According to SevenNet-l3i5 (machine-learned potential), zinc-blende cadmium selenide (uniaxially strained by -1.5% along [110]) has an atomic volume of 29.8 Å³ per atom. In experiments on unstrained CdSe (P63mc), the volume is 28.05 Å³/atom (diffraction). At the DFT (r2SCAN) level, HfNb2N in P4/nmm (+3% biaxial strain in the (001) plane) (remark: doubtful) shows a minimum first-shell coordination distance d_min of N of 2.129 Å. At the SCAN level, intermetallic TaW4Ru in #35 shows a DOS within ~0.2 eV of EF of 0.793 states/eV per atom. At the DFT (PBEsol) level, Mg2TaO3 (magnesium tantalum oxide) in #12 (remark: doubtful: it relaxed to a cell whose proportions differ from the given one's by over 8%) shows a formation energy per atom of -2.06 eV/atom. According to hybrid DFT (HSE06), intermetallic Ti2MoSn in #123 has a DOS within ~0.2 eV of EF of 0.439 states/eV per atom, a mean Fermi speed of 3.564 10⁵ m/s, an isotropic shear modulus μ (Hill approximation) of 67.95 GPa, a Young's modulus (Voigt–Reuss–Hill average) of 178.0 GPa, an elastic stiffness constant C11 of 237.2 GPa and an elastic stiffness constant C12 of 124.5 GPa. At the DFT (r2SCAN) level, BeGaAlSe4 (beryllium gallium aluminum selenide) in #82 (+1.6% equibiaxial strain in (001), other strain components zero) shows a total energy per atom referenced to zero strain of 4.102 meV/atom and a ⟨σ∥⟩ (tension positive) of 1.764 GPa. At the DFT (PBEsol) level, HfTi4Mn in C2/m (-3.6% biaxial strain in the (001) plane, other dimensions held) (remark: without LO-TO splitting) shows an ω_max(Γ) of 315 cm^-1. At the PET-OMAD-S (machine-learned potential) level, LiGaSTe in #24 shows a lowest optical phonon frequency at Γ (imaginary shown as negative) of 67.88 cm^-1. According to DFT (r2SCAN), FrRb2Ag3As2 in R-3m has a me* of 0.31 m₀. According to SevenNet-0 (machine-learned potential), intermetallic MoRu4Al3 in #123 has a formation energy per atom of -0.61 eV/atom. At the DFT (r2SCAN) level, PtSiS in #29 shows a unit-cell edge length a of 5.798 Å, a lattice parameter b of 5.886 Å, a unit cell dimension c of 5.746 Å, a mass density of 8.645 g/cc, a mean nearest-neighbour (NN) spacing of 2.268 Å and a mean separation ⟨d⟩ between silicon and its 4 closest neighbors of 2.339 Å. At the AM05 level, intermetallic CaLa2Ir in #160 shows an atomic volume of 36.0 Å³ per atom.